BaPtBi2 (Cmmm) was studied in r2SCAN+rVV10, where its volume equals 30.7 Å³/atom.
Within r2SCAN+rVV10, C26H39Cl2DyN2O4 (C2) is found to have a volume of 8.9 Å³/atom.
BaCa2ZnF8 (P-1) was studied in r2SCAN meta-GGA, where its volume equals 14.9 Å³/atom.
Within r2SCAN meta-GGA, CsCO2F (P2_1/m) is found to have a volume of 21.7 Å³/atom.
Within r2SCAN meta-GGA, BaGa (I4/mmm) is found to have a volume of 32.1 Å³/atom.
Within r2SCAN+U, CuZnW2O8 (P1) is found to have a volume of 11.1 Å³/atom.
Y3Au2Si4 (C2/m) was studied in r2SCAN meta-GGA, where its volume equals 20.2 Å³/atom.
As measured, Co2N (Pnnm) has a volume of 9.52 Å³/atom (diffraction). Co2N (Pbcn) was studied in r2SCAN meta-GGA, where its volume equals 9.2 Å³/atom.
Within r2SCAN+U, KFeMo2O8 (C2/c) is found to have a volume of 16.6 Å³/atom.
Within r2SCAN meta-GGA, La3Pd7Cu2 (R-3m) is found to have a volume of 18.6 Å³/atom.
Within r2SCAN+U, K2AgCeBr6 (P2_1/c) is found to have a volume of 33.6 Å³/atom.
Fe2HfSi (Cmcm) was studied in r2SCAN meta-GGA, where its volume equals 14.1 Å³/atom.
As measured, MgRh (Pm-3m) has a volume of 14.88 Å³/atom (diffraction). Within r2SCAN meta-GGA, MgRh (C2/m) is found to have a volume of 15.2 Å³/atom.
Within r2SCAN meta-GGA, RaTa6O16 (Amm2) is found to have a volume of 13.3 Å³/atom.
Within r2SCAN meta-GGA, VNiPt4 (Cmmm) is found to have a volume of 14.1 Å³/atom.
Within r2SCAN+U, Cu2ZnB2O6 (P2_1/c) is found to have a volume of 10.0 Å³/atom.